Sr2CoCrO8 (P-1)
functional: DFT-r2SCAN
formation energy: -2.0 eV per atom

Ba4Mo3O12(SeO3) (P1)
functional: DFT-r2SCAN
net magnetic moment: 0.0 μB per atom

WCuCs3S5 (Pnma)
functional: r2SCAN+rVV10
density: 4.01 g/cm³
energy above competing phases: 72 meV/atom
cohesive energy: 4.07 eV/atom

Ru2Sc3Si3 (Cmcm)
functional: DFT-r2SCAN
density: 5.20 g/cm³
energy above competing phases: 3 meV/atom
cohesive energy: 5.78 eV/atom
states at Fermi level: 0.36 per eV per atom

LiSn2O3(OH)3 (Cm)
functional: DFT-HSE06
computed least direct gap: 4.90 eV

GaCa3O (Pm-3m), (100) facet
functional: DFT-r2SCAN
adsorption energy of N by r2SCAN: -1.91 eV

Ca3BaLi6P2N8 (P-3m1)
functional: DD-RSH-CAM with spin-orbit coupling
computed band gap: 2.8 eV

Cd4ZnBe3S8 (P-4), Na on Cd's site
functional: r2SCAN+rVV10, against HSE06's band edges
dopant acceptor level above the valence-band top: 0.49 eV
defect's deepest level, from the nearer band edge: 0.49 eV

AlPtTi (Pnma)
functional: DFT-r2SCAN
formation energy: -1.0 eV per atom

BaLaYSnOS (P4/nmm)
functional: r2SCAN+rVV10
bulk modulus: 62 GPa

CdZr2O (P63/mmc), (0001) facet
functional: DFT-r2SCAN
surface energy: 1.3 J/m²

MgCa3Te4O16 (P2)
functional: DFT-r2SCAN
volume: 13 Å³ per atom

Ca15ScBO48Se15 (P1), (001) facet
functional: DFT-r2SCAN
surface energy: 0.6 J/m²

Mg9Zn2O11HF (P2/m), (001) facet
functional: band alignment (HSE06, as a correction to r2SCAN+rVV10)
limiting barrier from CdTe by HSE06: 0.39 eV
barrier for holes from CdTe by HSE06 at the most stable face: 0.39 eV
barrier for electrons from CdTe by HSE06 at the most stable face: 3.40 eV

Bi3SbS6 (Pm)
functional: r2SCAN+rVV10
computed least direct gap: 1.38 eV

ThSb3N (P21/m)
functional: r2SCAN+rVV10
shear modulus: 31 GPa
Young's modulus: 80 GPa

Al2SeS (R3m)
functional: DFT-HSE06
volume: 26 Å³ per atom

CuEuSb (P63/mmc)
functional: r2SCAN+rVV10
net magnetic moment: 2.3 μB per atom
experimental value: saturation moment per atom = 2.067 μB (hexagonal ABC-type layered, single crystal, 2 K, magnetisation)

ReWO6 (C2)
functional: DFT-r2SCAN
formation energy: -1.9 eV per atom

Tl2Y3C2 (R-3m)
functional: DFT-r2SCAN
volume: 22 Å³ per atom

Cu2La4O (I4/mmm)
functional: DFT-r2SCAN
volume: 26 Å³ per atom

Bi2HgTa5 (P4/mmm)
functional: DFT-r2SCAN
formation energy: 0.0 eV per atom

Mo6AlS8 (P1)
functional: DFT-PBEsol
density: 5.42 g/cm³
states at Fermi level: 0.44 per eV per atom

Mg2BaI6 (P-31m)
functional: DFT-r2SCAN
volume: 41 Å³ per atom

Al5HgMg2BiTe9 (P1)
functional: DFT-HSE06
computed band gap: 2.4 eV

W2CuErO8 (P2/c)
functional: DFT-r2SCAN
volume: 12 Å³ per atom

NaBaGeTaO6 (F-43m), (100) facet
functional: DFT-r2SCAN
remark: may be polar
surface energy: 1.2 J/m²

Mg27Sr14Sb28 (P3)
functional: DFT-r2SCAN
density: 4.14 g/cm³
energy above competing phases: 28 meV/atom
cohesive energy: 2.98 eV/atom
states at Fermi level: 0.20 per eV per atom

AlBeCdAgS4 (Pc), Pd_Ag
functional: r2SCAN+rVV10, against HSE06's band edges
defect's deepest level, from the nearer band edge: 1.41 eV
defect's donor level, below the conduction-band bottom: 2.50 eV
defect's acceptor level, above the valence-band top: 1.96 eV
defect's classical barrier to capture: 1.63 eV
peak energy of the acceptor's emission: 1.58 eV

La3AsN (R-3)
functional: DFT-r2SCAN
density: 6.13 g/cm³
cohesive energy: 5.09 eV/atom
states at Fermi level: 0.64 per eV per atom

CuAgBaGeS4 (I-4)
functional: DFT-HSE06
volume: 23 Å³ per atom

PdSiSe (Pca21)
functional: r2SCANh
net magnetic moment: 0.0 μB per atom